formula & space group & case & functional & remark & calculated band-gap energy [eV] & experiment \\
\hline
BaSe3 & P-421m & +2.4% uniaxial strain along [100] & GGA-PBEsol & - & 0.83 & unstrained BaSe3 (P-421m): band gap 1.6 eV (powder, optical absorption edge) \\
Ba$_{2}$AsTaO$_{6}$ & Fm$\bar{3}$m, No. 225 & - & r²SCAN & - & 2.61 & - \\
Mg$_{2}$ZnO$_{3}$ & Immm, No. 71 & - & HSE12s & - & 3.29 & - \\
YAlN$_{2}$ & P3m1, No. 156 & under uniaxial strain of +3% in the [1$\bar{1}$00] direction & DD-RSH-CAM & - & 3.13 & - \\
ordered Sc$_{0.4}$In$_{0.2}$Al$_{0.4}$N & C2/m, No. 12 & - & HISS & - & 3.64 & - \\
SrMg$_{2}$Bi$_{2}$ & I4/mmm, No. 139 & +2% biaxial strain parallel to (001), zero out-of-plane strain & MN12-SX & - & 0.69 & - \\
Ga$_{3}$P$_{2}$As & P3m1, No. 156 & (0001) biaxial strain, ε = -1.5% & GGA-PBEsol & - & 1.13 & - \\
K$_{2}$BeGeTe$_{4}$ & I$\bar{4}$, No. 82 & - & HSE & - & 1.58 & - \\
Cu$_{2}$In$_{4}$BiSbTe$_{4}$ & C222, No. 21 & - & mBEEF & - & 0.00 & - \\
NbVO$_{5}$ & Ama2, No. 40 & - & HSE03 & - & 3.31 & - \\
Ca$_{2}$MgO$_{3}$ & Immm, No. 71 & - & HSE & - & 5.92 & - \\
Al$_{3}$P$_{2}$Sb & Imm2, No. 44 & - & DD-r2SCANH & - & 1.44 & - \\
Sr$_{6}$ZrO$_{8}$ & Fm$\bar{3}$m, No. 225 & P = 2 GPa & HSE & - & 5.41 & - \\
RbMg$_{4}$P$_{2}$As & P4/mmm, No. 123 & - & MN15-L & - & 1.47 & - \\
Rb$_{2}$PdH$_{6}$ & Fm$\bar{3}$m, No. 225 & under uniaxial strain of +0.8% in the [110] direction & rSCAN & - & 3.79 & - \\
La2SeF2Cl2 & R-3m & +2.4% uniaxial strain along [1-100], other dimensions held & DD-r2SCANH+SOC & - & 4.61 & - \\
TiPdAl & P6$_{3}$/mmc, No. 194 & +2% biaxial strain parallel to (0001), zero out-of-plane strain & HSE & - & 0.00 & - \\
CsIBr$_{6}$ & R$\bar{3}$m, No. 166 & in the CsICl$_{6}$ lattice & GGA-PBEsol & - & 0.78 & - \\
FeCo$_{2}$PtN & P4/mmm, No. 123 & - & HSE & - & 0.00 & - \\
barium carbonate & R3m, No. 160 & - & r2SCAN+rVV10 & doubtful: it relaxed to a cell whose proportions differ from the given one's by over 8% & 5.31 & - \\
YLuSi$_{2}$O$_{7}$ & C2, No. 5 & - & LDA & - & 4.59 & - \\
NbWO4 & P2/m & - & HSE & - & 0.00 & - \\
SnB$_{2}$ZrS$_{3}$O$_{3}$ & P1, No. 1 & in the PbB$_{2}$ZrS$_{3}$O$_{3}$ lattice & HSE & - & 2.85 & - \\
Ba$_{2}$Ag$_{5}$BiSe$_{6}$ & C2/m, No. 12 & - & HSE & - & 1.66 & - \\
CsNa$_{2}$LaI$_{6}$ & R3, No. 146 & - & HSE & - & 4.48 & - \\
LaAgZnGa$_{2}$ & F222, No. 22 & - & HSE & - & 0.00 & - \\
MoTiCN & P2/m & - & HISS & - & 0.00 & - \\
rhombohedral RbLi₂YCl₆ & R-3, No. 148 & - & revM06 & - & 8.28 & - \\
Ru$_{3}$InSi$_{2}$ & P4/mmm, No. 123 & - & SCAN & - & 0.00 & - \\
yttrium sulfide & R$\bar{3}$, No. 148 & - & r2SCAN+rVV10 & - & 2.69 & Y2S3 (monoclinic, P21/m): band gap 2.58 eV \\
Cd2Hg3STe4 & Cm & - & HSE & - & 0.38 & - \\
NbW4 & I4/mmm & - & r²SCAN & - & 0.00 & - \\